Relaxed structures from a DFT study of Au on Zr's site in ZrSiO4 (I41/amd)

They can include metastable forms and reference structures, such as a clean host or a free molecule. Learned potentials proposed many of the starting structures, and made any amorphous part.

A periodic cell (AuO64Si16Zr15, charge -1), relaxed in r2SCAN with forces of up to 0.14 eV/Å left:
96
Lattice="6.6226 -6.6226 5.988 6.6226 6.6226 5.988 -6.6226 -6.6226 5.988" pbc="T T T"
O -1.227 -1.657 2.689
O 1.228 -1.657 2.69
Si 0 -1.657 3.747
Zr 3.319 1.664 3.744
O 3.388 -2.874 4.181
O 3.389 -0.439 4.181
O 0 -2.879 4.813
O 0 -0.436 4.812
Zr 0.001 -4.982 5.24
Si 3.395 -1.657 5.26
O -4.531 -4.966 5.659
O -2.096 -4.958 5.666
O 2.097 -4.958 5.666
O 4.532 -4.966 5.658
O 2.096 1.645 5.664
O 4.532 1.653 5.659
O 2.155 -1.658 6.306
O 4.589 -1.657 6.415
Au 6.623 -1.656 6.643
Si -3.32 -4.961 6.738
Si 3.321 -4.961 6.738
Zr 0 -1.653 6.729
Si 3.319 1.647 6.737
Zr 6.625 4.966 6.75
O 0.001 -3.734 7.133
O 6.624 -3.746 7.056
O 6.623 0.434 7.056
O 0 -6.17 7.173
O 6.623 -6.166 7.178
O 6.623 2.852 7.178
O -3.318 -6.185 7.811
O 3.318 -6.184 7.811
O -3.324 -3.747 7.815
O 3.325 -3.747 7.815
O 3.324 0.434 7.815
O 3.319 2.87 7.81
Zr -3.301 -8.281 8.227
Zr 3.301 -8.281 8.232
Si 0 -4.938 8.224
Si 6.623 -4.913 8.213
Si 6.623 1.6 8.214
Zr 3.346 -1.656 8.284
O -1.228 -8.279 8.578
O 1.229 -8.279 8.578
O -1.213 -1.657 8.643
O 1.213 -1.657 8.643
O 5.289 -1.657 8.909
O 7.957 -1.656 8.91
O -1.233 -4.889 9.273
O 1.234 -4.889 9.273
O 5.406 -4.916 9.296
O 7.84 -4.916 9.296
O 5.405 1.603 9.296
O 7.841 1.603 9.297
Si 0 -8.279 9.652
Zr 3.305 -4.958 9.734
Si 0 -1.656 9.726
Zr 3.302 1.646 9.732
Zr 9.942 1.645 9.73
Si 6.623 -1.657 9.783
O 3.235 -9.498 10.171
O 3.235 -7.06 10.17
O 3.229 -2.888 10.187
O 10.017 -2.888 10.187
O 3.23 -0.424 10.188
O 10.017 -0.425 10.188
O 0 -9.609 10.544
O 0 -6.947 10.541
O 0 -2.867 10.812
O 0 -0.446 10.812
O 6.623 -2.884 10.868
O 6.623 -0.43 10.869
Zr 0.001 -11.578 11.187
Si 3.228 -8.279 11.248
Zr 0.001 -4.979 11.186
Zr 6.621 -4.956 11.232
Si 3.279 -1.657 11.238
Si 9.966 -1.657 11.238
O 2.09 -4.97 11.647
O 4.527 -4.977 11.654
O 4.468 -8.28 12.294
O 2.078 -1.656 12.33
O 4.513 -1.656 12.284
O 8.734 -1.657 12.285
O 11.167 -1.656 12.33
O 2.034 -8.279 12.403
Si 3.303 -4.975 12.726
Zr 6.622 -1.658 12.714
O 6.623 -6.201 13.122
O 6.623 -3.766 13.161
O 3.299 -6.189 13.802
O 3.304 -3.752 13.799
Si 6.623 -4.997 14.212
Zr 3.276 -8.278 14.271
O 5.391 -5.046 15.263
O 7.855 -5.045 15.263

A periodic cell (AuO64Si16Zr15, charge +1), relaxed in r2SCAN with forces of up to 0.17 eV/Å left:
96
Lattice="6.6226 -6.6226 5.988 6.6226 6.6226 5.988 -6.6226 -6.6226 5.988" pbc="T T T"
O -1.222 -1.659 2.658
O 1.222 -1.659 2.659
Si -0.001 -1.66 3.722
Zr 3.322 1.649 3.747
O 3.365 -2.878 4.169
O 3.366 -0.441 4.168
O 0 -2.871 4.806
O 0 -0.45 4.807
Si 3.405 -1.659 5.234
Zr 0 -4.949 5.264
O -4.534 -4.97 5.658
O -2.095 -4.958 5.673
O 2.095 -4.958 5.673
O 4.535 -4.969 5.658
O 2.094 1.639 5.673
O 4.535 1.652 5.658
O 2.167 -1.66 6.303
O 4.606 -1.656 6.367
Si -3.323 -4.963 6.739
Si 3.323 -4.963 6.738
Zr 0 -1.657 6.695
Si 3.322 1.645 6.738
Zr 6.624 4.963 6.726
O 0.001 -3.722 7.14
O 0.001 -6.165 7.179
O 6.623 -6.111 7.161
O 6.625 -3.68 7.165
Au 6.624 -1.662 7.152
O 6.624 0.359 7.166
O 6.623 2.793 7.164
O -3.321 -6.182 7.815
O 3.32 -6.182 7.814
O -3.337 -3.737 7.808
O 3.337 -3.737 7.808
O 3.337 0.418 7.808
O 3.322 2.863 7.814
Zr -3.296 -8.284 8.228
Zr 3.297 -8.283 8.233
Si 0 -4.934 8.23
Zr 3.226 -1.659 8.245
Si 6.623 -4.933 8.265
Si 6.623 1.613 8.265
O -1.22 -8.283 8.641
O 1.22 -8.283 8.641
O -1.202 -1.661 8.643
O 1.203 -1.66 8.643
O 5.396 -1.667 8.768
O 7.85 -1.668 8.77
O -1.232 -4.888 9.28
O 1.233 -4.887 9.28
O 5.403 -4.929 9.326
O 7.843 -4.93 9.327
O 5.401 1.61 9.326
O 7.844 1.611 9.327
Si 0 -8.282 9.744
Zr 3.303 -4.974 9.736
Si 0 -1.66 9.744
Zr 3.299 1.657 9.735
Zr 9.946 1.657 9.733
Si 6.622 -1.662 9.88
O 3.327 -2.867 10.149
O 9.92 -2.868 10.15
O 3.325 -0.449 10.149
O 9.922 -0.449 10.15
O 3.257 -9.501 10.158
O 3.257 -7.062 10.157
O 0 -6.966 10.646
O 0 -9.594 10.652
O 0 -2.875 10.815
O 0 -0.444 10.814
O 6.622 -2.897 10.87
O 6.623 -0.424 10.866
Zr 0.001 -11.549 11.177
Si 3.217 -8.281 11.221
Zr 0 -5.013 11.177
Si 3.314 -1.658 11.238
Si 9.932 -1.658 11.238
Zr 6.621 -4.996 11.257
O 2.088 -4.97 11.646
O 4.528 -4.984 11.661
O 4.454 -8.283 12.292
O 2.089 -1.658 12.296
O 4.539 -1.657 12.299
O 8.708 -1.658 12.3
O 11.156 -1.658 12.297
O 2.016 -8.279 12.355
Si 3.3 -4.978 12.727
Zr 6.622 -1.662 12.812
O 6.623 -6.22 13.131
O 6.624 -3.776 13.167
O 3.284 -6.205 13.796
O 3.301 -3.759 13.803
Zr 3.398 -8.281 14.234
Si 6.623 -5.007 14.218
O 5.392 -5.052 15.269
O 7.854 -5.051 15.269

A periodic cell (AuO64Si16Zr15, charge +3), relaxed in r2SCAN with forces of up to 0.25 eV/Å left:
96
Lattice="6.6226 -6.6226 5.988 6.6226 6.6226 5.988 -6.6226 -6.6226 5.988" pbc="T T T"
O -1.206 -1.677 2.66
O 1.233 -1.657 2.682
Si 0.001 -1.664 3.736
Zr 3.303 1.634 3.755
O 3.391 -2.866 4.159
O 3.35 -0.44 4.177
O -0.022 -2.864 4.836
O -0.029 -0.463 4.829
Si 3.393 -1.662 5.231
Zr -0.014 -4.955 5.259
O 4.524 -4.967 5.649
O -4.553 -4.937 5.67
O -2.109 -4.941 5.677
O 2.083 -4.905 5.657
O 2.101 1.638 5.674
O 4.554 1.624 5.656
O 2.163 -1.674 6.308
O 4.6 -1.615 6.369
Si -3.335 -4.936 6.748
Si 3.31 -4.941 6.725
Zr 0.062 -1.667 6.696
Si 3.333 1.636 6.738
Zr 6.659 4.989 6.762
O 6.521 0.371 7.134
O 0.048 -6.176 7.155
O 6.618 -6.111 7.171
O -0.053 -3.724 7.174
O 6.614 -3.675 7.155
Au 6.505 -1.659 7.158
O 6.624 2.8 7.153
O -3.32 -6.162 7.823
O 3.302 -6.167 7.787
O -3.371 -3.704 7.824
O 3.345 -3.717 7.806
O 3.331 0.413 7.815
O 3.354 2.86 7.806
Zr -3.288 -8.27 8.234
Zr 3.343 -8.279 8.173
Si 0.006 -4.964 8.227
Si 6.621 -4.923 8.268
Zr 3.238 -1.644 8.271
Si 6.595 1.616 8.261
O 1.259 -8.431 8.569
O -1.16 -1.651 8.638
O 1.23 -1.669 8.642
O 7.867 -1.661 8.647
O -1.174 -8.134 8.697
O 5.412 -1.727 8.806
O -1.188 -5.036 9.336
O 1.228 -4.901 9.296
O 5.407 -4.914 9.332
O 7.84 -4.939 9.331
O 5.386 1.623 9.332
O 7.824 1.61 9.309
Si 0.071 -8.469 9.65
Zr 3.322 -4.929 9.717
Si 0.041 -1.649 9.742
Zr 3.282 1.653 9.738
Zr 9.928 1.671 9.726
Si 6.707 -1.674 9.85
O 3.179 -9.49 10.142
O 3.302 -7.022 10.06
O 3.336 -2.851 10.162
O 9.988 -2.875 10.177
O 3.329 -0.439 10.162
O 9.944 -0.444 10.171
O -0.109 -9.645 10.661
O 0.57 -7.169 10.705
O 0.014 -2.867 10.813
O 0.033 -0.458 10.826
O 6.68 -0.431 10.83
O 6.711 -2.896 10.857
Si 3.163 -8.217 11.094
Zr -0.021 -11.611 11.184
Zr 0.015 -4.88 11.194
Zr 6.613 -4.998 11.263
Si 9.973 -1.655 11.252
Si 3.337 -1.644 11.256
O 2.076 -4.969 11.649
O 1.42 -7.834 11.701
O 4.515 -5.002 11.658
O 4.132 -8.262 12.348
O 2.11 -1.655 12.315
O 8.742 -1.654 12.289
O 4.565 -1.648 12.314
O 11.198 -1.647 12.303
Si 3.295 -4.984 12.733
Zr 6.649 -1.66 12.76
O 6.623 -6.238 13.126
O 6.568 -3.779 13.17
O 3.215 -6.224 13.795
O 3.322 -3.758 13.806
Si 6.601 -5.024 14.213
Zr 3.474 -8.267 14.352
O 5.372 -5.106 15.264
O 7.833 -5.038 15.268

A periodic cell (AuO64Si16Zr15, charge -3), relaxed in r2SCAN with forces of up to 0.17 eV/Å left:
96
Lattice="6.6226 -6.6226 5.988 6.6226 6.6226 5.988 -6.6226 -6.6226 5.988" pbc="T T T"
O -1.234 -1.651 2.688
O 1.235 -1.65 2.689
Si 0 -1.652 3.736
Zr 3.323 1.669 3.736
O 3.306 -2.872 4.145
O 3.31 -0.434 4.146
O 0 -2.887 4.783
O 0 -0.42 4.786
Zr 0 -4.97 5.241
Si 3.259 -1.654 5.229
O -4.519 -4.968 5.648
O 4.521 -4.967 5.647
O 4.52 1.661 5.648
O -2.09 -4.956 5.669
O 2.091 -4.956 5.667
O 2.09 1.65 5.668
O 1.988 -1.652 6.235
O 4.37 -1.656 6.367
Si -3.317 -4.959 6.731
Si 3.318 -4.959 6.729
Zr -0.001 -1.65 6.738
Au 6.623 -1.648 6.722
Si 3.317 1.652 6.73
Zr 6.623 4.969 6.723
O 6.625 -3.909 7.093
O 0.001 -3.746 7.132
O 6.622 0.608 7.091
O 6.623 -6.287 7.225
O 0.001 -6.177 7.178
O 6.623 2.984 7.231
O -3.318 -6.186 7.793
O 3.318 -6.185 7.792
O -3.311 -3.756 7.813
O 3.31 -3.757 7.813
O 3.311 0.449 7.812
O 3.321 2.879 7.791
Zr -3.306 -8.277 8.215
Zr 3.308 -8.276 8.219
Si 6.623 -5.018 8.233
Si 0.001 -4.944 8.232
Zr 3.364 -1.655 8.212
Si 6.623 1.713 8.235
O -1.233 -8.277 8.592
O 1.234 -8.276 8.59
O -1.223 -1.653 8.651
O 1.224 -1.653 8.652
O 5.253 -1.653 8.948
O 7.994 -1.653 8.95
O 5.403 -4.97 9.315
O 7.843 -4.971 9.317
O -1.242 -4.883 9.262
O 1.243 -4.883 9.263
O 5.4 1.663 9.316
O 7.844 1.662 9.316
Si 0.001 -8.275 9.686
Zr 3.303 -4.952 9.724
Si 0 -1.653 9.723
Zr 3.298 1.648 9.724
Zr 9.945 1.647 9.722
Si 6.622 -1.652 9.761
O 3.317 -9.496 10.132
O 3.313 -7.054 10.133
O 3.236 -2.894 10.184
O 10.01 -2.895 10.183
O 3.236 -0.411 10.183
O 10.011 -0.41 10.183
O 0.001 -9.647 10.496
O 0 -6.897 10.487
O 0 -2.874 10.797
O 0 -0.429 10.796
O 6.623 -2.887 10.854
O 6.623 -0.421 10.857
Zr 0.002 -11.533 11.235
Si 3.365 -8.276 11.215
Zr -0.001 -5.01 11.233
Zr 6.62 -4.961 11.233
Si 3.293 -1.652 11.216
Si 9.954 -1.653 11.215
O 2.102 -4.962 11.635
O 4.532 -4.973 11.656
O 4.634 -8.275 12.222
O 2.093 -1.652 12.312
O 4.524 -1.652 12.271
O 8.722 -1.653 12.27
O 11.152 -1.652 12.313
O 2.255 -8.279 12.355
Si 3.306 -4.97 12.717
Zr 6.621 -1.655 12.717
O 6.623 -6.182 13.124
O 6.623 -3.752 13.163
O 3.311 -6.173 13.8
O 3.301 -3.744 13.78
Zr 3.262 -8.275 14.201
Si 6.623 -4.982 14.22
O 5.381 -5.04 15.252
O 7.865 -5.041 15.251

A periodic cell (AuO64Si16Zr15, charge -2, atomic moments summing to 1 μB), relaxed in r2SCAN with forces of up to 0.14 eV/Å left:
96
Lattice="6.6226 -6.6226 5.988 6.6226 6.6226 5.988 -6.6226 -6.6226 5.988" pbc="T T T"
O -1.229 -1.653 2.679
O 1.229 -1.652 2.68
Si 0 -1.653 3.735
Zr 3.32 1.667 3.736
O 3.335 -2.87 4.16
O 3.336 -0.435 4.16
O 0 -2.881 4.792
O 0 -0.425 4.792
Zr 0 -4.972 5.235
Si 3.317 -1.652 5.247
O 4.526 -4.963 5.65
O -4.525 -4.964 5.65
O -2.092 -4.957 5.663
O 2.093 -4.957 5.662
O 2.092 1.652 5.661
O 4.526 1.658 5.65
O 2.056 -1.653 6.27
O 4.465 -1.653 6.382
Si -3.317 -4.959 6.73
Si 3.318 -4.958 6.73
Zr -0.001 -1.65 6.727
Au 6.623 -1.653 6.726
Si 3.317 1.653 6.729
Zr 6.624 4.97 6.734
O 6.624 -3.812 7.078
O 0.001 -3.74 7.13
O 6.623 0.508 7.078
O 0.001 -6.171 7.172
O 6.624 -6.219 7.19
O 6.623 2.913 7.191
O -3.318 -6.183 7.798
O 3.318 -6.183 7.797
O -3.312 -3.75 7.81
O 3.312 -3.75 7.81
O 3.312 0.445 7.81
O 3.318 2.877 7.797
Zr -3.303 -8.277 8.22
Zr 3.304 -8.276 8.224
Si 6.623 -4.959 8.214
Si 0 -4.94 8.225
Zr 3.347 -1.653 8.24
Si 6.623 1.654 8.215
O -1.23 -8.275 8.586
O 1.231 -8.275 8.585
O -1.218 -1.653 8.646
O 1.218 -1.653 8.646
O 5.276 -1.652 8.919
O 7.97 -1.653 8.92
O -1.236 -4.888 9.268
O 1.237 -4.888 9.268
O 5.405 -4.941 9.299
O 7.841 -4.941 9.299
O 5.403 1.635 9.299
O 7.842 1.635 9.299
Si 0.001 -8.275 9.671
Zr 3.305 -4.955 9.726
Si 0 -1.653 9.724
Zr 3.301 1.651 9.724
Zr 9.943 1.651 9.722
Si 6.623 -1.653 9.775
O 3.288 -9.494 10.149
O 3.288 -7.056 10.149
O 3.237 -2.888 10.178
O 10.009 -2.888 10.178
O 3.237 -0.417 10.179
O 10.009 -0.417 10.179
O 0 -9.621 10.528
O 0 -6.928 10.526
O 0 -2.87 10.802
O 0 -0.435 10.802
O 6.623 -2.884 10.86
O 6.623 -0.422 10.862
Zr 0.001 -11.551 11.206
Si 3.306 -8.275 11.233
Zr 0 -4.998 11.205
Zr 6.621 -4.957 11.226
Si 3.288 -1.652 11.223
Si 9.958 -1.653 11.222
O 2.097 -4.964 11.638
O 4.53 -4.971 11.65
O 4.566 -8.276 12.257
O 2.087 -1.652 12.316
O 4.519 -1.651 12.275
O 8.727 -1.652 12.276
O 11.158 -1.653 12.317
O 2.158 -8.276 12.369
Si 3.306 -4.97 12.718
Zr 6.622 -1.654 12.716
O 6.623 -6.188 13.12
O 6.624 -3.757 13.16
O 3.31 -6.178 13.797
O 3.304 -3.745 13.786
Zr 3.276 -8.274 14.228
Si 6.623 -4.988 14.213
O 5.387 -5.039 15.257
O 7.859 -5.039 15.257

A periodic cell (AuO64Si16Zr15, atomic moments summing to 0.9 μB), relaxed in r2SCAN with forces of up to 0.19 eV/Å left:
96
Lattice="6.6226 -6.6226 5.988 6.6226 6.6226 5.988 -6.6226 -6.6226 5.988" pbc="T T T"
O -1.219 -1.66 2.659
O 1.219 -1.659 2.66
Si -0.001 -1.66 3.729
Zr 3.322 1.653 3.747
O 3.338 -2.876 4.169
O 3.338 -0.443 4.169
O -0.001 -2.881 4.798
O 0 -0.439 4.797
Si 3.356 -1.659 5.246
Zr 0 -4.962 5.259
O -4.532 -4.964 5.661
O -2.093 -4.963 5.671
O 2.094 -4.963 5.67
O 4.533 -4.963 5.66
O 2.093 1.644 5.67
O 4.533 1.644 5.661
O 2.106 -1.66 6.296
O 4.527 -1.66 6.383
Si -3.319 -4.965 6.738
Si 3.319 -4.964 6.738
Zr -0.001 -1.657 6.714
Si 3.318 1.645 6.737
Zr 6.624 4.963 6.732
O 0.001 -3.732 7.142
O 6.624 -3.676 7.136
Au 6.624 -1.661 7.077
O 6.624 0.357 7.137
O 0 -6.171 7.182
O 6.623 -6.113 7.165
O 6.623 2.794 7.167
O -3.322 -6.185 7.813
O 3.321 -6.184 7.812
O -3.319 -3.746 7.813
O 3.319 -3.747 7.813
O 3.319 0.427 7.812
O 3.322 2.865 7.812
Zr -3.296 -8.284 8.229
Zr 3.296 -8.283 8.234
Si 0 -4.939 8.231
Si 6.623 -4.912 8.248
Zr 3.258 -1.66 8.235
Si 6.623 1.593 8.25
O -1.222 -8.281 8.635
O 1.222 -8.281 8.634
O -1.206 -1.66 8.653
O 1.207 -1.66 8.653
O 5.358 -1.661 8.822
O 7.889 -1.661 8.826
O -1.23 -4.897 9.283
O 1.231 -4.896 9.283
O 5.404 -4.914 9.315
O 7.842 -4.914 9.316
O 5.402 1.594 9.315
O 7.843 1.595 9.316
Si 0 -8.281 9.733
Zr 3.304 -4.97 9.736
Si 0 -1.659 9.746
Zr 3.3 1.652 9.735
Zr 9.945 1.652 9.733
Si 6.623 -1.66 9.858
O 3.283 -9.5 10.158
O 3.284 -7.063 10.158
O 3.294 -2.876 10.161
O 9.953 -2.877 10.162
O 3.294 -0.442 10.161
O 9.953 -0.442 10.162
O 0 -9.596 10.634
O 0 -6.965 10.633
O -0.001 -2.876 10.819
O 0 -0.442 10.819
O 6.622 -2.892 10.879
O 6.622 -0.428 10.879
Zr 0.001 -11.545 11.185
Si 3.266 -8.282 11.233
Zr 0 -5.017 11.184
Si 3.303 -1.659 11.236
Si 9.944 -1.659 11.236
Zr 6.621 -4.981 11.251
O 2.089 -4.978 11.649
O 4.529 -4.978 11.658
O 4.515 -8.283 12.284
O 2.085 -1.659 12.307
O 4.528 -1.658 12.297
O 8.718 -1.659 12.298
O 11.16 -1.659 12.309
O 2.095 -8.282 12.37
Si 3.304 -4.977 12.726
Zr 6.621 -1.66 12.787
O 6.623 -6.209 13.13
O 6.624 -3.77 13.17
O 3.303 -6.196 13.8
O 3.301 -3.757 13.8
Zr 3.365 -8.281 14.224
Si 6.623 -5.002 14.219
O 5.393 -5.045 15.272
O 7.853 -5.045 15.272

A periodic cell (AuO64Si16Zr15, charge +2, atomic moments summing to 0.9 μB), relaxed in r2SCAN with forces of up to 0.25 eV/Å left:
96
Lattice="6.6226 -6.6226 5.988 6.6226 6.6226 5.988 -6.6226 -6.6226 5.988" pbc="T T T"
O -1.173 -1.698 2.632
O 1.254 -1.661 2.693
Si 0.012 -1.67 3.735
Zr 3.301 1.641 3.756
O 3.374 -2.863 4.158
O 3.336 -0.438 4.181
O -0.034 -2.872 4.83
O -0.042 -0.459 4.817
Si 3.348 -1.662 5.241
Zr -0.016 -4.967 5.251
O 4.515 -4.962 5.642
O 2.076 -4.889 5.649
O -4.556 -4.921 5.673
O -2.109 -4.948 5.675
O 2.098 1.637 5.67
O 4.548 1.619 5.652
O 2.108 -1.672 6.302
O 4.536 -1.635 6.377
Si -3.335 -4.934 6.744
Si 3.302 -4.931 6.718
Zr 0.01 -1.665 6.699
Si 3.329 1.633 6.735
Zr 6.669 4.972 6.759
Au 6.428 -1.693 7.13
O 6.515 0.351 7.117
O 6.629 2.789 7.148
O 0.048 -6.176 7.159
O 6.618 -6.134 7.174
O -0.066 -3.728 7.175
O 6.556 -3.702 7.15
O -3.313 -6.157 7.824
O 3.293 -6.162 7.766
O -3.369 -3.703 7.818
O 3.33 -3.717 7.81
O 3.314 0.417 7.817
O 3.358 2.858 7.798
Zr -3.268 -8.265 8.244
Zr 3.372 -8.275 8.162
Si 0.003 -4.964 8.23
Si 6.59 1.584 8.241
Si 6.611 -4.933 8.259
Zr 3.229 -1.641 8.279
O 1.289 -8.434 8.567
O 1.199 -1.669 8.635
O 7.817 -1.68 8.635
O -1.14 -8.122 8.728
O -1.198 -1.655 8.654
O 5.295 -1.672 8.962
O -1.189 -5.044 9.34
O 1.226 -4.902 9.294
O 5.406 -4.905 9.333
O 7.836 -4.945 9.32
O 5.386 1.597 9.323
O 7.82 1.599 9.295
Si 0.124 -8.448 9.678
Zr 3.32 -4.924 9.712
Si 0.018 -1.658 9.743
Zr 3.282 1.663 9.737
Zr 9.922 1.671 9.726
Si 6.668 -1.67 9.846
O 3.442 -7.01 10.014
O 3.257 -9.473 10.124
O 3.271 -2.855 10.186
O 9.978 -2.873 10.169
O 3.266 -0.423 10.189
O 9.935 -0.444 10.163
O -0.073 -9.642 10.668
O 0.678 -7.167 10.711
O 0.013 -2.881 10.813
O 0.029 -0.463 10.826
O 6.728 -2.894 10.868
O 6.723 -0.433 10.852
Si 3.222 -8.182 11.069
Zr -0.024 -11.606 11.195
Zr 0.024 -4.91 11.207
Si 9.974 -1.655 11.243
Zr 6.611 -4.986 11.259
Si 3.324 -1.64 11.264
O 2.085 -4.969 11.646
O 1.62 -7.821 11.672
O 4.522 -4.983 11.661
O 4.192 -8.257 12.341
O 2.115 -1.653 12.346
O 8.756 -1.657 12.293
O 4.569 -1.644 12.313
O 11.206 -1.65 12.287
Si 3.3 -4.976 12.73
Zr 6.669 -1.661 12.756
O 6.612 -6.23 13.126
O 6.57 -3.774 13.178
O 3.224 -6.214 13.792
O 3.328 -3.755 13.809
Si 6.599 -5.02 14.218
Zr 3.415 -8.263 14.332
O 5.37 -5.098 15.27
O 7.833 -5.033 15.27

A periodic cell (AuO64Si16Zr15, charge -1), relaxed in r2SCAN with forces of up to 0.18 eV/Å left:
96
Lattice="6.6226 -6.6226 5.988 6.6226 6.6226 5.988 -6.6226 -6.6226 5.988" pbc="T T T"
O -1.212 -1.661 2.667
O 1.226 -1.659 2.675
Si 0.005 -1.66 3.74
Zr 3.321 1.661 3.747
O 3.353 -2.877 4.176
O 3.356 -0.442 4.177
O 0.007 -2.889 4.796
O 0.006 -0.431 4.796
Zr 0.002 -4.982 5.25
Si 3.356 -1.66 5.26
O -2.093 -4.968 5.669
O 2.094 -4.959 5.669
O 4.53 -4.959 5.662
O -4.533 -4.946 5.668
O 2.094 1.64 5.669
O 4.53 1.643 5.662
O 2.102 -1.659 6.294
O 4.516 -1.662 6.413
Si -3.317 -4.963 6.741
Si 3.318 -4.961 6.74
Zr 0.005 -1.657 6.734
Si 3.317 1.643 6.74
Zr 6.627 4.965 6.747
Au 6.597 -1.661 6.907
O 0.003 -3.739 7.139
O 6.609 -3.681 7.083
O 6.607 0.363 7.083
O -0.002 -6.172 7.184
O 6.622 -6.116 7.169
O 6.623 2.8 7.171
O -3.321 -6.187 7.812
O 3.322 -6.185 7.812
O -3.304 -3.752 7.821
O 3.311 -3.75 7.821
O 3.312 0.431 7.82
O 3.322 2.865 7.812
Zr -3.293 -8.284 8.231
Zr 3.304 -8.282 8.239
Si 0 -4.94 8.232
Si 6.621 -4.885 8.224
Si 6.62 1.568 8.225
Zr 3.309 -1.659 8.277
O -1.222 -8.283 8.607
O 1.231 -8.281 8.616
O -1.217 -1.66 8.664
O 1.206 -1.659 8.656
O 7.907 -1.661 8.857
O 5.257 -1.657 8.968
O -1.232 -4.889 9.283
O 1.232 -4.898 9.282
O 5.405 -4.892 9.302
O 7.842 -4.899 9.296
O 5.404 1.574 9.303
O 7.842 1.578 9.297
Si 0.002 -8.283 9.701
Zr 3.302 -4.961 9.738
Si -0.003 -1.659 9.745
Zr 3.3 1.644 9.737
Zr 9.943 1.644 9.733
Si 6.611 -1.659 9.821
O 3.294 -9.5 10.161
O 3.294 -7.063 10.162
O 3.215 -2.893 10.195
O 9.978 -2.886 10.183
O 3.216 -0.423 10.197
O 9.978 -0.432 10.183
O -0.006 -9.612 10.578
O -0.006 -6.953 10.578
O 0.003 -2.874 10.827
O 0.002 -0.444 10.827
O 6.648 -2.888 10.887
O 6.651 -0.433 10.89
Zr 0 -11.55 11.188
Si 3.294 -8.282 11.246
Zr 0 -5.014 11.186
Zr 6.622 -4.962 11.241
Si 3.281 -1.659 11.242
Si 9.955 -1.659 11.241
O 2.089 -4.996 11.655
O 4.528 -4.971 11.656
O 4.552 -8.284 12.279
O 2.081 -1.658 12.337
O 4.522 -1.66 12.285
O 8.735 -1.66 12.307
O 11.169 -1.659 12.32
O 2.141 -8.283 12.391
Si 3.306 -4.979 12.728
Zr 6.628 -1.661 12.752
O 6.624 -6.202 13.127
O 6.623 -3.769 13.173
O 3.319 -6.19 13.808
O 3.299 -3.756 13.801
Zr 3.309 -8.281 14.242
Si 6.622 -5.001 14.22
O 5.391 -5.052 15.271
O 7.853 -5.045 15.271
